## B₃N₂P (space group I-4m2), uniaxial strain ∥ [110]: -1.6%
r2SCANh results
calculated smallest direct gap: 2.530 eV

## CaPdRuGe₂ (space group I-4m2)
PBEsol results
density of states within about 0.2 eV of the Fermi level: 0.352 states/eV per atom
shear modulus (Hill average): 59.10 GPa
Young's modulus (Hill average): 150.9 GPa
elastic constant C11: 188.8 GPa
elastic constant C12: 85.41 GPa
elastic constant C13: 73.90 GPa

## Sn₂Si₃ (space group Imm2)
PET-OMAD-S (machine-learned potential) results
remark: without LO-TO splitting
top optical phonon: 440 cm⁻¹

## HfIn (space group P4/nmm)
HSE06 results
volume: 23 Å³ per atom

## TaWNi (space group Ima2)
r2SCAN results
energy of formation: -0.1 eV per atom

## Nb₃In (space group P6₃/mmc)
PBEsol+DMFT results
largest lasting moment of a d shell in the paramagnet: 0.180 μB
largest instantaneous moment of a d shell: 1.744 μB
mass enhancement of the quasiparticles: 1.142

## Ru₃Ga (space group Fm-3m), cell parameters taken from Fe₃Ga
HSE06 results
calculated band gap: 0.0 eV

## KLiMgS₂ (space group I-4m2)
PET-OMAD-S (machine-learned potential) results
bulk modulus: 27 GPa

## Sb₂SSeTe (space group P2₁/m)
HSE06+D3(BJ) results
volume: 27 Å³ per atom

## CsNaAg2Te2 (space group P-3m1)
MS-PBEl results
hole mass (harmonic mean over directions): 0.144 m_e

## Cd₆Se₂Te₃S (space group C2)
PBEsol results
density of states within about 0.4 eV of the Fermi level: 0.278 states/eV per atom

## InAlSb₂ (space group R3m), uniaxially strained by +1.6% along [11-20], zero transverse strain
PET-OMAD-S (machine-learned potential) results
energy relative to the unstrained cell: 2.045 meV/atom
uniaxial stress, positive in tension: 1.281 GPa

## V₃MoS₅Se₃ (space group P3m1)
PBEsol+DMFT results
largest lasting moment of a d shell in the paramagnet: 0.518 μB
largest instantaneous moment of a d shell: 1.837 μB
mass enhancement of the quasiparticles: 1.506

## Cd2MgS2Te (space group I-4m2)
DD-PBE0 results
calculated smallest direct gap: 2.037 eV

## NbWB₂ (space group Pmc2₁)
SG4 results
volume: 11 Å³ per atom

## InGaAl2N4 (space group C2/m), at 2.5 GPa
evGW@r2SCAN results
calculated band gap: 3.7 eV

## Cu₂HgGeSe₂Te₂ (space group Fmm2)
PET-MAD-S 1.6 (machine-learned potential) results
energy of formation: -0.2 eV per atom

## ZrPd2In (space group Fm-3m)
r2SCAN results
lattice constant a: 6.581 Å
density: 9.764 g/cm³
mean distance to the nearest neighbour: 2.849 Å
measured: a = 6.536 Å (polycrystal, powder XRD)

## B₆Sb₅P (space group P31m)
r2SCAN results
density: 5.799 g/cm³
mean distance to the nearest neighbour: 2.133 Å
lattice constant a: 6.251 Å
lattice constant c: 5.963 Å
mean distance from P to its 4 nearest neighbours: 1.991 Å
mean distance from Sb to its 4 nearest neighbours: 2.270 Å

## Ga5As3Sb2 (space group R3m)
r2SCAN results
volume: 25 Å³ per atom

## Ru₂CuAl₃ (space group Cmmm)
vdW-DF-C09 results
energy of formation: -0.5 eV per atom

## Ag2La2ON3 (space group Pm)
PBEsol results
bulk modulus: 108 GPa

## velikite (Cu₂HgSnS₄), +1.5% (001) biaxial strain
PBEsol results
energy relative to the unstrained cell: 2.057 meV/atom
mean in-plane stress, positive in tension: 1.049 GPa

## Rb2ICl (space group Amm2)
PBEsol results
mean electron mass: 0.37 electron masses

## antiperovskite La₃AlC
optB88-vdW results
volume: 29 Å³ per atom

## Cu₂SnSb (space group R3m)
MACE-MPA-0 (machine-learned potential) results
volume: 21 Å³ per atom

## Pb₅SSe₂Te₂ (space group I4mm)
CAM-B3LYP+SOC results
calculated smallest direct gap: 2.605 eV

## CaMg₂Se₃ (space group Immm)
PBEsol results
density: 4.115 g/cm³
mean distance to the nearest neighbour: 2.730 Å
lattice constant a: 3.937 Å
lattice constant b: 5.645 Å
lattice constant c: 11.82 Å
mean distance from the Se site to its 6 nearest neighbours: 2.799 Å

## half-Heusler YPtSb, uniaxial strain ∥ [111]: -2.25%
r2SCAN results
volume: 24 Å³ per atom
measured: unstrained YPtSb (F-43m): volume 23.05 Å³/atom (diffraction)

## TaNb2Au6 (space group R-3m)
PBEsol results
bulk modulus: 210 GPa

## BaMnCoP₂ (space group I-4m2)
PBEsol results
lowest optical phonon at the zone centre (negative if imaginary): 102.9 cm⁻¹

## Ni2Ge (space group P63/mmc), +2% biaxial strain in the (0001) plane, other dimensions held
MS-PBEl results
density of states within about 0.2 eV of the Fermi level: 0.620 states/eV per atom
energy relative to the unstrained cell: 15.19 meV/atom
mean in-plane stress, positive in tension: 9.453 GPa